Computed values

CuPt-ordered GaP0.5As0.5 [R3m], neutral As_P center, cell size N_atoms = 28 / GGA-PBEsol / calculated max. energy gap near EF 0.959 eV / calculated HOMO-LUMO gap 0.959 eV; vs experiment: undoped GaP0.5As0.5 (alloy, F-43m): band gap = 2.0 eV (300 K)
orthorhombic ordered Mo0.25W0.75S2 [Imm2] / HSE06@PBE / calculated max. energy gap near EF 1.350 eV / calculated HOMO-LUMO gap 1.350 eV; vs experiment: Mo0.25W0.75S2 (alloy, P63/mmc): band gap = 2.27 eV (1 layer, 300 K, scanning tunnelling spectroscopy)
hexagonal RbSn2AsBr2 [P-6m2], neutral V_Sn center, cell size N_atoms = 24 / GGA-PBE / calculated max. energy gap near EF 0.503 eV / calculated HOMO-LUMO gap 0.503 eV
orthorhombic K2MnS2 [Ibam] / HSE / calculated max. energy gap near EF 3.029 eV / calculated HOMO-LUMO gap 3.029 eV / maximum site-projected spin moment 4.395 Bohr magnetons; vs experiment: ordered moment = 2.279 μB (orthorhombic K2MnS2 type, single crystal, for Mn, 4 K, single-crystal neutron diffraction)